First-principles data

PBEsol predicts that LiMgAu2 in Cmmm (remark: doubtful: it relaxed to a cell whose proportions differ from the given one's by over 8%) has an average volume per atom of 15.8 Å3/atom.
r2SCAN predicts that pseudobrookite Sc2TiO5 has an average volume per atom of 12.5 Å3/atom.
mBEEF predicts that La7Tl in Fm-3m has an average volume per atom of 33.2 Å3/atom.
HSE06 gives Sc5SbAs4 in Immm an average volume per atom of 21.4 Å3/atom.
r2SCAN gives Sc4Sb3Se in Pm-3m an average volume per atom of 24.3 Å3/atom.
rVV10 gives LiGeAs in R-3m an average volume per atom of 20.2 Å3/atom.
AM05 gives Ca3AlO in Pm-3m an average volume per atom of 22.1 Å3/atom.
LDA gives InAl4Sb5 in I-4 an average volume per atom of 29.3 Å3/atom.
PBEsol predicts that WPtAl in P4/nmm has an average volume per atom of 15.1 Å3/atom.
BEEF-vdW predicts that CS14 in R-3m (at 1.5 GPa) has an average volume per atom of 25.9 Å3/atom. Experimentally, CS14 (R-3m) at ambient pressure has a volume of 25.30 Å³/atom (diffraction).
PET-OMat-S (machine-learned potential) gives MnP-type palladium monosilicide an average volume per atom of 15.1 Å3/atom. Experiment gives it a volume of 14.65 Å³/atom (diffraction).
r²SCAN+rVV10 predicts that Sn2WMoTe8 in P3m1 has an average volume per atom of 28.3 Å3/atom.
MACE-MPA-0 (machine-learned potential) gives 8H-zinc monosulfide (biaxially strained by -0.8% in the (11-20) plane) an average volume per atom of 20.0 Å3/atom. In experiments on unstrained ZnS (8-layer polytype, P63mc), the volume is 19.71 Å³/atom (diffraction).
PBEsol gives BaMg2S3 in P-3m1 an average volume per atom of 21.5 Å3/atom.
PBEsol predicts that Be2Zn2Se3S in Cm has an average volume per atom of 18.7 Å3/atom.
SOGGA predicts that BeAg2SnTe2Se2 in C2 has an average volume per atom of 26.1 Å3/atom.
r2SCAN gives Mg2Au3Zn3 in Amm2 an average volume per atom of 16.7 Å3/atom.
WC gives YTiAl4 in F-43m an average volume per atom of 17.8 Å3/atom.
PET-MAD-S 1.6 (machine-learned potential) gives BaCuSbSe3 in P2_1/m an average volume per atom of 27.6 Å3/atom.
PET-MAD-S 1.6 (machine-learned potential) gives Ag4Si in Cmmm an average volume per atom of 17.9 Å3/atom.
r2SCAN predicts that CdZnSeTe in Pmm2 has an average volume per atom of 28.6 Å3/atom.
r2SCAN predicts that Cd2Zn3Se3Te2 in R3m (biaxially strained by -0.5% in the (11-20) plane) has an average volume per atom of 27.3 Å3/atom.
HISS gives Ga3Al2N4P in Cm (biaxially strained by +1% in the (010) plane) an average volume per atom of 12.4 Å3/atom.
PET-OMat-S (machine-learned potential) predicts that LiNi2Si in Fm-3m has an average volume per atom of 10.6 Å3/atom.
LDA gives K3SeH in Pm-3m an average volume per atom of 24.4 Å3/atom.
r2SCAN gives MgIr2Ga in P4/mmm an average volume per atom of 14.0 Å3/atom.
r2SCAN gives ScZn2 in P-62m an average volume per atom of 17.0 Å3/atom.
PET-MAD-S 1.6 (machine-learned potential) gives alpha-disodium disulfide an average volume per atom of 22.3 Å3/atom. Experiment gives NaS (R-3m) a volume of 26.23 Å³/atom (diffraction).
PBEsol gives Au5AgSi in P4/mmm an average volume per atom of 17.1 Å3/atom.
HSE06 gives KGeO6I in P312 (+1.2% axial strain in the [1-100] direction) an average volume per atom of 14.9 Å3/atom.
r²SCAN+D3(BJ) predicts that Sn2ZrSe6 in R-3 (-3.6% biaxial strain in the (0001) plane) has an average volume per atom of 25.2 Å3/atom.
SevenNet-l3i5 (machine-learned potential) gives Nb2Mo2CN3 in Pm an average volume per atom of 10.9 Å3/atom.